First-principles data

## trigonal Ge$_{2}$NiCl$_{6}$ (space group P$\bar{3}$)
MS1 results
remark: doubtful: it includes the strain energy of another functional's geometry
E$_{f}$: -0.78 eV atom⁻¹

## Rb2NaLiS2 (space group P-4m2)
SevenNet-l3i5 (machine-learned potential) results
bulk elastic modulus: 23 GPa

## tetragonal ZrTaSi (space group P4/nmm)
PET-OMat-S (machine-learned potential) results
atomic volume: 18.3 Å3/atom

## SrSnO3 (space group C2/m), on the lattice of CaSnO3
GW (G0W0@r2SCAN) results
calculated energy band gap: 4.39 eV
experiment: unstrained SrSnO3 (Pnma): band gap = 4.0 eV (approximate value)

## tetragonal Pd$_{2}$Ag$_{2}$Al (space group I4/mmm)
EAM (force field) results
remark: doubtful: it relaxed to a cell whose proportions differ from the given one's by over 8%; without LO-TO splitting
ω$_{max}$(Γ): 284 cm⁻¹

## monoclinic SnGe$_{6}$C (space group Pm)
PBEsol results
density of electronic states g(E) within roughly 0.4 eV on either side of the Fermi level: 0.169 states/eV per atom
highest Gamma-point phonon wavenumber of the calculated cell: 611.3 cm⁻¹

## orthorhombic LaPdAs (space group Cmcm)
TPSS results
remark: doubtful: it includes the strain energy of another functional's geometry
E$_{f}$: -1.24 eV atom⁻¹

## SiP (space group R3m)
HISS results
calculated energy band gap: 1.15 eV
experiment: SiP (Cmc21): band gap = 1.71 eV